Computed values

When FeNiCo<sub>2</sub>Ge<sub>8</sub> [Immm, No. 71] is calculated with DFT (PBEsol), the mean atomic volume is 16 Å3/atom.
When InS [F-43m] is calculated with r2SCAN+D3(BJ), the mean atomic volume is 30 Å3/atom. Experiment gives InS (Pnnm) a volume of 23.29 Å³/atom (diffraction).
We ran TM on CsLiMgS<sub>2</sub> [I-4m2, No. 119] and found that its mean atomic volume is 24 Å3/atom.
We ran HISS on Sn<sub>5</sub>GeSiC<sub>3</sub> [Cm, No. 8] and found that its mean atomic volume is 20 Å3/atom.
When MgSiN2 [Cm] is calculated with PET-MAD-S 1.6 (machine-learned potential), the mean atomic volume is 11 Å3/atom.
When Ba2LaRuO6 [P-1, No. 2] (biaxially strained by -0.5% in the (100) plane) is calculated with MACE-MPA-0+D3(BJ) (machine-learned potential) (remark: not the ground state), the mean atomic volume is 16 Å3/atom. When unstrained Ba2LaRuO6 (P-1) is measured, the volume is 15.59 Å³/atom (diffraction).
When Mg<sub>2</sub>GaAl<sub>2</sub> [P2/m, No. 10] is calculated with DFT (PBEsol), the mean atomic volume is 19 Å3/atom.
We ran AM05 on ordered BaS<sub>0.5</sub>Te<sub>0.5</sub> [R-3m, No. 166] and found that its mean atomic volume is 37 Å3/atom.